Calculated properties

1. TaRuCoPt in No. 47, Rh replacing Co, on 1 of 8 sublattice sites: WC density of states within about 0.4 eV of the Fermi energy 0.747 states/eV per atom
2. ZrPdAs in No. 157: r2SCAN+SOC density of states within about 0.4 eV of the Fermi energy 0.576 states/eV per atom
3. Sc6O5 in No. 12, (010) facet, 9.4 Å thick film: DFT (r2SCAN) calculated band gap E_g 0.00 eV
4. BaRh2Ge2 in No. 139, (101) facet, 3.9 Å thick film: DFT (r2SCAN) surface energy σ 1.23 J m-2
5. BeAg2SnS4 in I-4: hybrid DFT (HSE06) heat of formation -0.54 eV atom⁻¹
6. KTaO3 in Pm-3m, W substituting for Ta, 1 in 8: BEEF-vdW calculated widest DOS gap near the Fermi level E_F 1.823 eV, calculated energy separation between the highest filled and lowest empty states 0.000 eV; vs observed: undoped KTaO3 (Pm-3m): band gap 3.5 eV (powder, diffuse reflectance)
7. ordered Ge0.125Si0.875 in No. 31, Sn replacing Ge, on 1 of 4 sublattice sites: DFT (r2SCAN) lattice parameter a 3.888 Å, b 15.54 Å, lattice parameter c 5.485 Å, mean distance between the dopant and its 4 nearest neighbours 2.536 Å, change in cell volume per atom 1.547 %
8. Y6Ru5Ag, (001) film, about 7 Å thick ({110} on the underlying cubic axes), with Fe for the outermost Ru: HISS calculated band gap E_g 0.00 eV
9. Sc2Zr2Ag in No. 139, neutral Ag vacancy defect, cell size N_atoms = 25: DFT (PBEsol) density of states within about 0.4 eV of the Fermi energy 1.272 states/eV per atom
10. UPTe in I4/mmm, neutral Te-on-P antisite, 30-atom cell, from the pure elements: rVV10 (remark: doubtful: it includes the strain energy of another functional's geometry) defect formation enthalpy ΔH_f 0.89 eV
11. Sc4PdZnAl2 in R-3m, neutral Zn-on-Sc antisite (next to 4 Al, 1 Pd and 3 Zn), 32-atom cell: r2SCAN+D3(BJ) density of states within about 0.4 eV of the Fermi energy 0.583 states/eV per atom
12. VRu2Zn in P4/mmm, neutral V-on-Ru antisite, 32-atom cell, from the pure elements: DFT (PBEsol) defect formation enthalpy ΔH_f 0.55 eV
13. BaCo2Ge2 in No. 139, (100) facet, 7.9 Å thick film: hybrid DFT (HSE06) density of states within about 0.2 eV of the Fermi energy 0.310 states/eV per atom
14. chalcopyrite ZnSnN2: r2SCAN+SOC V/N 13.5 Å3/atom
15. La6SiGe2Se3 in No. 2, Sn replacing Ge, on 1 of 6 sublattice sites: optB88-vdW (remark: doubtful: it includes the strain energy of another functional's geometry) energy of substitution 0.58 eV
16. Cu5Zn2Al in I4/mmm, (100) surface, 5.6 Å film: HSE12s calculated band gap E_g 0.00 eV
17. Sc3C2 in P-3m1: DFT (r2SCAN) density of states within about 0.4 eV of the Fermi energy 0.348 states/eV per atom
18. Nb3Au in Pm-3n: DFT (r2SCAN) V/N 17.7 Å3/atom; vs observed: volume 17.73 Å³/atom (diffraction)
19. Ca3SiO5 in P63mc: DSH calculated widest DOS gap near the Fermi level E_F 6.206 eV, calculated energy separation between the highest filled and lowest empty states 6.206 eV
20. Pb7Se3Te4 in P1, neutral Te vacancy (site 1 of 4), 42-atom cell: hybrid DFT (HSE06) average outward displacement of the defect's nearest neighbors -0.146 Å, maximum host-atom displacement Δr_max 0.383 Å
21. Cr2NiB2 in No. 127: DFT (PBEsol) density of states within about 0.4 eV of the Fermi energy 0.720 states/eV per atom
22. Na2CdGeSe4 in No. 82, Ga replacing Ge, on 1 of 4 sublattice sites: PET-OMat-S+D3(BJ) (machine-learned potential) energy of substitution -0.23 eV
23. NpCu2Ge2 in No. 139, (100) facet, 4.0 Å thick film: DFT (r2SCAN) density of states within about 0.2 eV of the Fermi energy 0.399 states/eV per atom, DOS spin polarization near E_F 28.52 %, maximum site-projected spin moment 3.785 Bohr magnetons
24. LaAuCuGa2 in No. 129, (110) facet, 8.7 Å thick film: DFT (PBEsol) surface energy σ 1.20 J m-2
25. Ta5W in No. 123, (110) facet, 9.2 Å thick film: DFT (r2SCAN) (remark: doubtful) density of states within about 0.2 eV of the Fermi energy 0.917 states/eV per atom
26. Ga5NP3As in No. 160, (11-20) facet, 7.5 Å thick film: HISS calculated band gap E_g 2.30 eV
27. HgGeS in No. 156: hybrid DFT (HSE06) calculated minimum direct energy gap 1.868 eV
28. TiS3 in No. 11, Lu replacing Ti, on 1 of 8 sublattice sites: vdW-DF2 (remark: doubtful: it includes the strain energy of another functional's geometry) energy of substitution -0.45 eV
29. Ti5Ge3O in No. 193, Zr replacing Ti (8-fold site), on 1 of 20 sublattice sites: DFT (LDA) density of states within about 0.4 eV of the Fermi energy 0.595 states/eV per atom
30. HfNiSi2 in No. 129: DFT (PBEsol) incompressibility 150 GPa
31. TbIr2Si2 in P4/nmm: MVS magnetization M 1.25 μB per atom
32. ordered Hf0.75Ti0.25S1.25Se0.75, freestanding sheet: hybrid DFT (HSE06) ionization energy 6.26 eV